Simulation summary

With DFT-r2SCAN, we obtain for Bi2(SO4)2(S2O3) (space group Cc) a shear modulus of 28 GPa and a Young's modulus of 70 GPa.

Calculations on La6NpTa17O54 (space group P-1) with DFT-HSE06 yield a calculated band gap of 3.47 eV.

Calculations on TlNb3O6 (space group R-3) with DFT-HSE06 yield a calculated least direct gap of 0.89 eV.

With DFT-r2SCAN, we obtain for ScMn2N (space group P4/nmm) a volume of 13.0 Å³/atom.

Calculations on PbHfS3 (space group Pnma) with DFT-r2SCAN yield a net moment of 0.00 μB/atom.

Calculations on BiCdZnO2(PO4) (space group Pnma) with DFT-r2SCAN yield an energy of formation of -1.85 eV/atom.

Calculations on ScTaRu2 (space group Fm-3m) with DFT-r2SCAN yield an energy of formation of -0.68 eV/atom.

Calculations on a (0 1 0)-oriented surface of KCuZrSe3 (space group Cmcm) with DFT-r2SCAN yield a surface energy of 0.30 J/m2.

Calculations on the (0001) surface of Li2VF6 (space group R-3) with r2SCAN+rVV10 yield a semilocal ionisation energy of 7.52 eV and a semilocal electron affinity of 7.19 eV.

Calculations on CsLa8Zn4Ge3AsO9 (space group P2_1/m) with DFT-r2SCAN yield a volume of 20.0 Å³/atom.

Calculations on a (0001)-oriented surface of Nb9As4S8 (space group P-62m) with DFT-r2SCAN (remark: on (0001), nearest to As and S) yield a barrier to splitting gaseous H2 in r2SCAN of 1.21 eV, a transition-state energy for splitting H2 in r2SCAN of 1.21 eV and an energy of H2's fragments side by side in r2SCAN of 0.37 eV.

With DFT-r2SCAN, we obtain for a (0 0 1)-oriented surface of Ni5CdB4 (space group C2/m) (slab: large) an adsorption energy of H by r2SCAN of -0.30 eV, an adsorption energy of CH3 by r2SCAN of 0.79 eV and an adsorption energy of H less that of CH3 by r2SCAN of -1.09 eV.

Calculations on SbAs3Te6 (space group P2_1/m) with r2SCAN+rVV10 yield a density of 5.90 g/cm³, an energy above competing phases of 31 meV/atom and a cohesive energy of 2.71 eV/atom.

Calculations on HgIn15O24 (space group P1) with DFT-r2SCAN yield a density of 7.25 g/cm³, an energy above competing phases of 26 meV/atom and a cohesive energy of 4.35 eV/atom.

With DFT-r2SCAN, we obtain for MoN2 (space group P-6m2) an energy of formation of -0.40 eV/atom.

Calculations on B7C2N7 (space group Cm) with DFT-r2SCAN yield an energy of formation of -1.16 eV/atom.

Calculations on a (1 1 3)-oriented surface of Mo3NiB3 (space group Cmcm) (spin polarization neglected) with DFT-r2SCAN yield a surface energy of 3.12 J/m2.

With DFT-HSE06, we obtain for RbCu2NbSe2S2 (space group P-4) a calculated least direct gap of 2.66 eV.

With DFT-HSE06, we obtain for Tl2Cd3ZnO4(BO3)2 (space group Pbam) a calculated band gap of 2.04 eV.

With DFT-r2SCAN, we obtain for ordered RhGa0.5Al0.5 (space group P4/mmm) a net moment of 0.00 μB/atom.

Calculations on CuGeO3 (space group P2/m) with r2SCAN+U+rVV10 yield a calculated least direct gap of 2.66 eV. When CuGeO3 (dehydrated dioptase type, R-3) is measured, the band gap is 3.47 eV (powder, 300 K, UV-VIS reflectance).

With DFT-r2SCAN, we obtain for LaCuGe (space group P6_3/mmc) a net moment of 0.00 μB/atom.

Calculations on SrCa6Zn8Os(CO3)16 (space group R-3) with DFT-r2SCAN yield a bulk modulus of 107 GPa.

With DFT-r2SCAN, we obtain for Mn2FeB2 (space group P4/mbm) a largest atomic moment of 2.37 μB, a magnetisation of 1.71 T, a size of the spin polarisation at Fermi level of 43 % and a lead of parallel spins over the best other order of 50 meV per magnetic atom.

Calculations on Ti2OsO6 (space group P-42_1m) with DFT-r2SCAN yield a net moment of 0.00 μB/atom.

Calculations on ordered Sc0.25Ga0.75N (space group Cm) with DFT-r2SCAN yield an energy of formation of -0.90 eV/atom.

With DFT-r2SCAN, we obtain for Nd2O2Te (space group I4/mmm) a volume of 21.4 Å³/atom. Experiment gives it a volume of 20.75 Å³/atom (diffraction).

Calculations on Lu7AgGe4O20 (space group C2/c) with DFT-r2SCAN yield a volume of 13.3 Å³/atom.

Calculations on ZrPt2Sn3 (space group P-4m2) with r2SCAN+rVV10 yield a density of 10.59 g/cm³, an energy above competing phases of 37 meV/atom, a cohesive energy of 5.54 eV/atom and a states at Fermi level of 0.14 per eV per atom.

Calculations on Ba2TbGaSe5 (space group Cmc2_1) with DFT-HSE06 yield a volume of 29.8 Å³/atom.

With r2SCAN for the defects, against the other code's G0W0 band edges, we obtain for Na2Sb2HTe2O12F (space group Imm2) a p-type doping limit above G0W0's valence-band top of 2.76 eV and a n-type doping limit below G0W0's conduction-band bottom of -0.09 eV.

With r2SCAN+rVV10, we obtain for Rb2HgSe2 (space group C2/m) a Debye mean of the sound speeds of 1.04 km/s, a highest sound speed in any direction of 2.75 km/s, a lowest sound speed in any direction of 0.56 km/s, an acoustic impedance of a polycrystal of 8.8 MRayl and a least lattice thermal conductivity at 300 K by Cahill's model of 0.19 W/(m K).